Within r2SCAN, cubic AgTlGeF6 (F-43m, No. 216) is found to have a lattice constant a of 8.476 Å.

Within HSE06, Ti at the Ge position in tetragonal Mg2GeO4 (I4_1/amd, No. 141) (1-in-4 replacement) is found to have a lattice constant a of 5.851 Å, a lattice constant c of 8.276 Å, a mean distance from the doped site to its 4 nearest neighbours of 1.828 Å and a change in volume per atom of 1.224 %.

tetragonal AgGaS2 was studied in PBEsol, where its lattice constant a equals 5.650 Å, its lattice constant c equals 10.49 Å, its density equals 4.796 g/cm³, its mean distance to the nearest neighbour equals 2.340 Å and its shortest distance between two atoms equals 2.287 Å. As measured, AgGaS2 (I-42d) has a = 5.755, c = 10.28 Å (chalcopyrite, 298 K) and a density of 4.72 g/cm³ (chalcopyrite, X-ray).

Au at the Co position (site 5 of 5) in trigonal Ru2Co5Cu5 (P3m1, No. 156) (20% Au substitution) was studied in r2SCAN, where its lattice constant a equals 2.615 Å, its lattice constant c equals 25.11 Å, its mean distance from the doped site to its 12 nearest neighbours equals 2.704 Å and its change in volume per atom equals 5.970 %.

Within r2SCAN, Ga at the Zn position in cubic UNi4Zn (F-43m, No. 216) (1-in-4 replacement) is found to have a lattice constant a of 6.798 Å, a mean distance from the doped site to its 16 nearest neighbours of 2.853 Å and a change in volume per atom of 0.273 %.

Mn at the Mo position in tetragonal TiMoAl4 (I-4m2, No. 119) (1-in-4 replacement) was studied in r2SCAN, where its lattice constant a equals 3.913 Å, its lattice constant c equals 23.92 Å, its mean distance from the doped site to its 12 nearest neighbours equals 2.774 Å and its change in volume per atom equals -0.136 %.

Within r2SCAN, Cs at the Ba position (site 1 of 2) in trigonal BaBr2 (P31m, No. 157) (1-in-9 replacement) is found to have a lattice constant a of 8.589 Å, a lattice constant c of 4.929 Å, a mean distance from the doped site to its 9 nearest neighbours of 3.524 Å and a change in volume per atom of 2.203 %.

Ge substituting for Ga in Nb2GaC MAX phase (P63/mmc) (1 in 8) was studied in r2SCAN, where its lattice constant a equals 3.147 Å, its lattice constant c equals 13.47 Å, its mean distance from the doped site to its 12 nearest neighbours equals 2.973 Å and its change in volume per atom equals -0.096 %.

Within PBEsol, tetragonal PrBi2O4Br (P4/mmm, No. 123) is found to have a lattice constant a of 3.936 Å and a lattice constant c of 8.996 Å. In experiments on it, a = 3.938, c = 9.231 Å (diffraction).

Within r2SCAN, tetragonal Ru6IrAg (P4/mmm, No. 123) is found to have a lattice constant a of 3.816 Å and a lattice constant c of 7.686 Å.

P substituting for Te in Ir2AuTe4 (Fd-3m) (1 in 32) was studied in r2SCAN, where its lattice constant a equals 11.21 Å, its mean distance from the doped site to its 4 nearest neighbours equals 2.389 Å and its change in volume per atom equals -0.976 %.

W substituting for V in VIr3 (Pm-3m) (1 in 8) was studied in r2SCAN, where its lattice constant a equals 3.818 Å, its mean distance from the doped site to its 12 nearest neighbours equals 2.710 Å and its change in volume per atom equals 0.642 %.

Within r2SCAN, vanadium at the Mo position in rocksaline MgMoN2 (1-in-8 replacement) is found to have a lattice constant a of 2.907 Å, a lattice constant c of 10.47 Å, a mean distance from the doped site to its 6 nearest neighbours of 2.080 Å and a change in volume per atom of -0.712 %.

Within r2SCAN, tetragonal Ba7BiSb2O2 (I4/mmm, No. 139) is found to have a lattice constant a of 5.349 Å and a lattice constant c of 29.30 Å.

rhombohedral Nb2PtAl3 (R-3m, No. 166) was studied in r2SCAN, where its lattice constant a equals 5.181 Å, its lattice constant c equals 12.12 Å, its density equals 8.165 g/cm³, its mean distance to the nearest neighbour equals 2.646 Å and its mean distance from Nb to its 16 nearest neighbours equals 3.026 Å.

Fe7Ni (P4/mmm) was studied in PBEsol, where its lattice constant a equals 3.960 Å, its lattice constant c equals 5.617 Å, its density equals 8.476 g/cm³, its mean distance to the nearest neighbour equals 2.425 Å and its mean distance from Ni to its 8 nearest neighbours equals 2.433 Å.

Within r2SCAN, Fr2AlSb2 (C2/c) is found to have a lattice constant a of 10.88 Å, a lattice constant b of 15.86 Å and a lattice constant c of 7.129 Å.

Ga at the Pb position in orthorhombic UPbO4 (Pbcm, No. 57) (1-in-4 replacement) was studied in PBEsol, where its lattice constant a equals 5.582 Å, its lattice constant b equals 7.927 Å, its lattice constant c equals 8.250 Å, its mean distance from the doped site to its 3 nearest neighbours equals 1.788 Å and its change in volume per atom equals 1.089 %.

Within r2SCAN, Ge at the Si position (next to 6 Ni, 1 Ru and 6 Si) in rhombohedral RuNi3Si4 (R3, No. 146) (1-in-16 replacement) is found to have a lattice constant a of 6.363 Å, a lattice constant c of 7.947 Å, a mean distance from the doped site to its 13 nearest neighbours of 2.635 Å and a change in volume per atom of 0.750 %.

triclinic MgGa2Se2Te2 (P1, No. 1) was studied in r2SCAN, where its lattice constant a equals 5.966 Å, its lattice constant b equals 6.034 Å and its lattice constant c equals 6.981 Å.

Within r2SCAN, Sr substituting for Ca in Ca2MgPd4Sb3 (P-4m2) (1 in 8) is found to have a lattice constant a of 4.448 Å, a lattice constant c of 11.09 Å, a mean distance from the doped site to its 16 nearest neighbours of 3.496 Å and a change in volume per atom of 0.685 %.

Within HSE06, orthorhombic BiInSe3 (Pnma, No. 62) is found to have a lattice constant a of 9.888 Å, a lattice constant b of 4.110 Å, a lattice constant c of 14.05 Å, a density of 6.524 g/cm³, a mean distance to the nearest neighbour of 2.682 Å and a shortest distance between two atoms of 2.668 Å.

Within r2SCAN, Zn substituting for Pt (next to 12 Pt) in Pt7Cu (Fm-3m) (1 in 28) is found to have a lattice constant a of 7.796 Å, a mean distance from the doped site to its 12 nearest neighbours of 2.728 Å and a change in volume per atom of -0.375 %.

Pb at the Sb position in trigonal La6RhSb2 (P31m, No. 157) (1-in-6 replacement) was studied in PBEsol, where its lattice constant a equals 8.624 Å, its lattice constant c equals 4.132 Å, its mean distance from the doped site to its 9 nearest neighbours equals 3.363 Å and its change in volume per atom equals 0.594 %.